DFT results

We ran r2SCAN on tetragonal Ce2 O2 Sn1 (I4/mmm, No. 139) and found that its cell volume per atom is 22 Å3/atom.

When monoclinic Au1 La1 Pt1 Sn2 (P2_1/m, No. 11) is calculated with r2SCAN, the cell volume per atom is 23 Å3/atom.

We ran r2SCAN+rVV10 on triclinic Cl5 Hg2 Na1 (P1, No. 1) and found that its cell volume per atom is 28 Å3/atom.

When orthorhombic Bi6 In2 Sr5 (Pbam, No. 55) is calculated with r2SCAN+rVV10, the cell volume per atom is 36 Å3/atom.

When tetragonal Ga1 La1 Rh2 Sn1 (P4/nmm, No. 129) is calculated with r2SCAN, the cell volume per atom is 20 Å3/atom.

We ran r2SCAN+U on orthorhombic B2 Li4 O6 V1 (Pnnm, No. 58) and found that its cell volume per atom is 9 Å3/atom.

When monoclinic CmI2Br (C2/m, No. 12) is calculated with r2SCAN+rVV10, the cell volume per atom is 42 Å3/atom.

When hexagonal Al1 Pd5 (P-62m, No. 189) is calculated with r2SCAN, the cell volume per atom is 15 Å3/atom.

When orthorhombic Cr1 Ga1 Nb1 (Amm2, No. 38) is calculated with r2SCAN, the cell volume per atom is 15 Å3/atom.

When monoclinic Ag2 Cl6 Li3 (C2/m, No. 12) is calculated with r2SCAN, the cell volume per atom is 20 Å3/atom.

We ran r2SCAN+rVV10 on monoclinic Cs1 F1 H1 I1 (Cm, No. 8) and found that its cell volume per atom is 30 Å3/atom.

We ran r2SCAN+U on orthorhombic Cr1 F6 Ra2 (Cmce, No. 64) and found that its cell volume per atom is 17 Å3/atom.

When hexagonal Rb6 S4 Sc1 (P6_3mc, No. 186) is calculated with r2SCAN+rVV10, the cell volume per atom is 35 Å3/atom.

When Rb3KAu6S5 (P31m) is calculated with r2SCAN+rVV10, the cell volume per atom is 28 Å3/atom.

We ran r2SCAN+U on triclinic F2 Mg1 Mn2 O8 P2 (P1, No. 1) and found that its cell volume per atom is 12 Å3/atom.

When hexagonal Al1 Co1 Nd3 S7 (P6_3, No. 173) is calculated with r2SCAN, the cell volume per atom is 22 Å3/atom.

When SrNd2Al2O7 (I4/mmm) is calculated with r2SCAN, the cell volume per atom is 12 Å3/atom.

When monoclinic Au4 Pd1 Sc1 (C2/m, No. 12) is calculated with r2SCAN, the cell volume per atom is 17 Å3/atom.

We ran r2SCAN+rVV10 on monoclinic C12H4B2Br2Cl4 (C2/c, No. 15) and found that its cell volume per atom is 15 Å3/atom. Experiment gives it a volume of 15.10 Å³/atom (173 K, diffraction).

We ran r2SCAN on YNi4Ga2Al (R-3m) and found that its cell volume per atom is 14 Å3/atom.

We ran r2SCAN on orthorhombic Ca3 O7 Ti2 (Imm2, No. 44) and found that its cell volume per atom is 12 Å3/atom.

We ran r2SCAN on Ba3CaPa2O9 (P-3m1) and found that its cell volume per atom is 17 Å3/atom.

We ran r2SCAN on Sc4Pd2Al (R-3m) and found that its cell volume per atom is 20 Å3/atom.

When orthorhombic Cr1 Np1 O8 Tl2 (Cmmm, No. 65) is calculated with r2SCAN, the cell volume per atom is 13 Å3/atom.

When triclinic Ba1 Cu1 O8 S2 (P-1, No. 2) is calculated with r2SCAN, the cell volume per atom is 13 Å3/atom.

We ran r2SCAN+rVV10 on C8H3Cl2CuNO4 (P21/c) and found that its cell volume per atom is 13 Å3/atom.

When C32H36N2 (P-1) is calculated with r2SCAN+rVV10, the cell volume per atom is 8 Å3/atom.

We ran r2SCAN on Rh6AuGa5 (Cmmm) and found that its cell volume per atom is 14 Å3/atom.

When trigonal F1 Na1 O12 P3 Sr3 Y1 (P-3, No. 147) is calculated with r2SCAN, the cell volume per atom is 13 Å3/atom.

We ran r2SCAN on triclinic O3 Rb1 Tc1 (P-1, No. 2) and found that its cell volume per atom is 19 Å3/atom.

When Na3La2US6 (C2/m) is calculated with r2SCAN, the cell volume per atom is 25 Å3/atom.

We ran r2SCAN+U+rVV10 on monoclinic Cl8 Cr1 Rb3 Tl3 (C2/m, No. 12) and found that its cell volume per atom is 34 Å3/atom.